* hexagonal uranium ruthenium boride (URu3B2) [P6/mmm]: r2SCAN meta-GGA volume per atom 12.9 Å³ per atom [experiment: volume 12.81 Å³/atom (diffraction)]
* Ba2RhO4 [I4/mmm], double counting: following, kelvin: 600: PBEsol+DMFT at 600 K magnetic-ion PDOS normalized to the total DOS at the poorer DMFT gap edge (0 when the gap is absent or determined by a wide band) 0.0 %
* L10 CrPd [P4/mmm]: DFT (PBE) ρ 9.14 g/cc, E_compound − E_competing phases 35 meV per atom, cohesion energy 3.94 eV/atom, total DOS at the Fermi energy 1.08 per eV per atom
* cubic potassium chromium hydride (KCrH3) [Pm-3m]: r2SCAN meta-GGA ρ 2.66 g/cc, E_compound − E_competing phases 57 meV per atom, cohesion energy 2.43 eV/atom, total DOS at the Fermi energy 0.11 per eV per atom
* orthorhombic Na2(OH)I [Cmcm]: DFT (PBE) total magnetic moment per atom 0.00 Bohr magnetons per atom
* monoclinic cesium manganese rhodium hydride (Cs2MnRhH6) [C2/m]: r2SCAN meta-GGA H Bader charge -0.43 e
* orthorhombic copper manganese oxide (CuMnO4) [Cmcm]: r2SCAN meta-GGA highest magnetic moment on any atom 0.65 μ_B, magnetisation μ_0M 0.00 T, unsigned degree of spin polarisation at E_F 100 %
* BaP3 [C2/m]: r²SCAN+rVV10 formation energy -0.85 eV/atom
* tetragonal Sr2CrSbO6 [I4/m]: r²SCAN+U formation energy -2.62 eV/atom
* trigonal Ga3Se2S [P3m1]: HSE06 hybrid DFT calculated VBM–CBM gap 2.17 eV
* Nb2V3Ir [R-3m]: r2SCAN meta-GGA calculated VBM–CBM gap 0.00 eV
* TlNiSb2O8 [Immm]: r2SCAN meta-GGA highest magnetic moment on any atom 0.93 μ_B, magnetisation μ_0M 0.00 T, ferromagnetic stabilization energy relative to the lowest competing magnetic order -16.5 meV per magnetic atom